DFT results

Within LDA (VWN), Ag3Sb (Pmmn) is found to have a calculated energy gap of 0.00 eV. Measurements on Ag3Sb (phase not stated) find a band gap of 0 eV (metallic, no gap).
cadmium zinc selenide (Cd3ZnSe4) (R3m) was studied in r²SCAN, where its calculated energy gap equals 1.09 eV.
Within r²SCAN, yttrium indium oxide (YInO3) (P6_3/mmc) is found to have a calculated energy gap of 2.64 eV. In the lab, YInO3 (P63cm) shows a band gap of 3.8 eV (powder, diffuse reflectance edge).
Within PBEsol+DMFT, InCrO2 (R-3m) (+1.5% biaxial strain in the (11-20) plane, other dimensions held) is found to have a calculated energy gap of 0.00 eV.
Ba2CaZn3O3S3 (R3) was studied in GW (G0W0 from HSE06), where its calculated energy gap equals 4.33 eV.
Within HISS, LaY3O6 (Cm) is found to have a calculated energy gap of 6.28 eV.
Within PBEsol, Li4S5SeSi2 (P1) is found to have a calculated energy gap of 3.10 eV.
Within r²SCAN, F2SeTh (Pmmn) is found to have a calculated energy gap of 2.48 eV.
Within PBEsol, the Ni-Mg-In-Sn compound Ni4MgIn5Sn2 (P-42m) is found to have a calculated energy gap of 0.00 eV.
Within SCAN+rVV10, CdI2-type HfSe2 is found to have a calculated energy gap of 0.73 eV. In experiments on HfSe2 (P-3m1), the band gap is 1.1 eV.
the K-Sr-Mg-In compound KSrMgIn (F-43m) was studied in r2SCAN+rVV10, where its calculated energy gap equals 0.00 eV.
Within rMS-RPBEl, cesium nickel fluoride (Cs2NiF5) (P4/mmm) is found to have a calculated energy gap of 1.42 eV.
Within PBEsol, the In-Sn-Pb compound In2SnPb (F222) is found to have a calculated energy gap of 0.00 eV.
Within TPSS, Li2SSe2Sn (Imm2) is found to have a calculated energy gap of 0.96 eV.
Li4SnSiS6 (Cm) was studied in GW (G0W0 from r2SCAN), where its calculated energy gap equals 4.35 eV.
Within r2SCAN-L, molybdenum boride (Mo3B4) (Immm) (on the lattice of Ta3B4) is found to have a calculated energy gap of 0.00 eV.